Calculated properties

TaSn2PtSe8 [Pm] by LDA -> calculated Eg 0.00 eV
ZnNiY2 [No. 123], (110)-oriented surface, 4.8 Å film by HSE06 -> calculated Eg 0.00 eV
AuPd4W [No. 47], (110)-oriented surface, 9.1 Å film by HSE06 -> calculated Eg 0.00 eV
AlGa3InSb5 [No. 8], (010)-oriented surface, 8.8 Å film by HSE06 -> calculated Eg 1.23 eV
Al2Ga2Mg [No. 139], (100)-oriented surface, 10.3 Å film by rMS-RPBEl -> calculated Eg 0.00 eV
chalcopyrite CdSiSb2, (110)-oriented surface, 4.5 Å film by HISS -> calculated Eg 1.21 eV
ullmannite-type IrSbS by rSCAN -> calculated Eg 1.72 eV
CaLi4Sb2 [No. 166], (10-11)-oriented surface, 7.9 Å film by HISS+SOC -> calculated Eg 1.31 eV
ThPt2B2C [I4/mmm], (100) surface, 3.8 Å film by PBEsol -> calculated Eg 0.00 eV; vs expt.: bulk ThPt2B2C (I4/mmm): band gap 0 eV (a metal, no gap)
InMgPd6 [No. 65] by HSE03 -> calculated Eg 0.00 eV
Ir2Fe [No. 164], (11-20)-oriented surface, 6.7 Å film by HSE06 -> calculated Eg 0.00 eV
NiO2 [P63mc], sheet, 3 layers by r2SCAN+rVV10 -> calculated Eg 1.41 eV